First-principles data

CsRbNa2S2 (#99)
functional: PBEsol+D4
formation energy per atom: -1.14 eV per atom

CoNi2AgAl4 (#123)
functional: r²SCAN
formation energy per atom: -0.41 eV per atom

magnesium metavanadate (#12)
functional: r²SCAN
formation energy per atom: -2.66 eV per atom
expt.: formation enthalpy = -2200 kJ/mol (298 K, Kubaschewski's thermochemical tables)

Cs4Li4PoTe3 (#107)
functional: GGA-PBEsol
formation energy per atom: -1.05 eV per atom

InGaAsSb (#24)
functional: PET-OMAD-S (machine-learned potential)
formation energy per atom: -0.15 eV per atom

TiMoZn4 (#216)
functional: SevenNet-0 (machine-learned potential)
formation energy per atom: -0.13 eV per atom

Cs2K2Cu3Ag (Pmm2)
functional: GGA-PBEsol
formation energy per atom: 0.35 eV per atom

MgHg4STe4 (Imm2)
functional: PET-OMat-S (machine-learned potential)
formation energy per atom: -0.33 eV per atom

CaGe2Zn2 (#139)
functional: PET-MAD-S 1.6 (machine-learned potential)
formation energy per atom: -0.38 eV per atom

Zr2Cd3 (P4/nmm)
functional: r2SCAN+SOC
formation energy per atom: -0.14 eV per atom

MoNi2 (#15)
functional: MACE-MPA-0 (machine-learned potential)
formation energy per atom: -0.03 eV per atom

Ga6P3Sb2As (#8)
functional: PET-MAD-S 1.6 (machine-learned potential)
formation energy per atom: -0.36 eV per atom